Computed values

Rb6OSe2 (#164) by MACE-MPA-0 (machine-learned potential) -> volume 34.3 Å³ per atom
VMoWReSe8 (#25) by PBEsol+DMFT -> calculated band gap 0.00 eV
SrMg6Al2 (#123), -0.75% biaxial strain in the (001) plane by PET-OMAD-S (machine-learned potential) -> volume 23.8 Å³ per atom
RbPbBi (#186) by DFT-r2SCAN -> volume 42.8 Å³ per atom
Zn4O3S (#121), +0.8% uniaxial strain along [110] by DFT-r2SCAN -> volume 13.5 Å³ per atom
Ba4PtSeI2 (P2/m) by DFT-PBEsol -> formation energy -1.51 eV per atom
PbZn2SnS4 (#47) by DFT-r2SCAN -> formation energy -0.42 eV per atom
MnBr3 (R-3), spins alternating (0001) planes by r²SCAN+rVV10 -> volume 27.5 Å³ per atom
TaGe (F-43m) by DFT (LDA) -> volume 23.5 Å³ per atom
LiMnI4 (P2/m) by DFT-r2SCAN (remark: doubtful: it includes the strain energy of another functional's geometry) -> formation energy -0.99 eV per atom
wurtzite-stannite MgCu2SiS4, +0.5% biaxial strain in the (001) plane by DFT-r2SCAN -> calculated band gap 2.22 eV; vs lab value: unstrained MgCu2SiS4 (orthorhombic, Pmn21): band gap = 3.2 eV
theta-TaN (#187) by DFT (LDA) -> volume 10.4 Å³ per atom; vs lab value: volume = 10.78 Å³/atom (diffraction)
InGaAl5P7 (R3m) by DFT-r2SCAN -> elastic constant C33 173.5 GPa, elastic constant C44 42.85 GPa, Poisson's ratio (Hill average) 0.261, Vickers hardness (empirical estimate) 7.394 GPa, longitudinal speed of sound in a polycrystal 7.109 km/s, transverse speed of sound in a polycrystal 4.041 km/s
NaZnCoH6 (#149) by RPA@r²SCAN (remark: doubtful: it includes the strain energy of another functional's geometry) -> formation energy -0.06 eV per atom
Mo2SnSe6 (#8) by r²SCAN+D3(BJ) -> volume 22.4 Å³ per atom
Hf6CoSe2 (#189), +0.8% uniaxial strain along [1-100] by PBEsol+DMFT -> largest lasting moment of a d shell in the paramagnet 0.101 μB, largest instantaneous moment of a d shell 1.439 μB, mass enhancement of the quasiparticles 1.044